Zr₂TaHfN₄ (P6̄m2, No. 187) by PW91 -> average volume per atom 12 Å^3/atom
rhombohedral Sb (R-3m), at 0.5 GPa by DFT-LDA -> average volume per atom 29 Å^3/atom; vs lab value: Sb (R-3m) at ambient pressure: volume 30.14 Å³/atom (diffraction)
GaAl₂NP₂ (P3m1, No. 156) by WC -> average volume per atom 17 Å^3/atom
rubidium (Im3̄m, No. 229), at 6 GPa by DFT (PBEsol) -> average volume per atom 45 Å^3/atom; vs lab value: Rb (Im-3m) at ambient pressure: volume 88.56 Å³/atom (90 K, diffraction)
lithium hexafluorotantalate (R3̄, No. 148) by DFT (PBE) -> average volume per atom 16 Å^3/atom
Cs2RbI3 (P-3m1) by DFT-LDA -> average volume per atom 42 Å^3/atom
GaBP₂ (P3m1, No. 156) by DFT (PBE) -> average volume per atom 16 Å^3/atom
rock-salt barium selenide (Fm3̄m, No. 225), under biaxial strain of +0.75% in the (001) plane by MS2 -> average volume per atom 37 Å^3/atom; vs lab value: unstrained BaSe (Fm-3m): volume 35.94 Å³/atom (diffraction)
indium nitride, at 1.5 GPa by DFT-LDA -> average volume per atom 15 Å^3/atom; vs lab value: InN (P63mc) at ambient pressure: volume 15.39 Å³/atom (diffraction)
InGaAlP₃ (P3m1, No. 156), uniaxial strain ε = +2.4% along [0001] by r²SCAN+D3(BJ) -> average volume per atom 22 Å^3/atom
D022 titanium trialuminide, under biaxial strain of +1.5% in the (001) plane by DFT (PBE) -> average volume per atom 16 Å^3/atom
layered hexagonal scandium nitride by DFT (PBEsol) -> average volume per atom 13 Å^3/atom; vs lab value: ScN (Fm-3m): volume 10.94 Å³/atom (diffraction)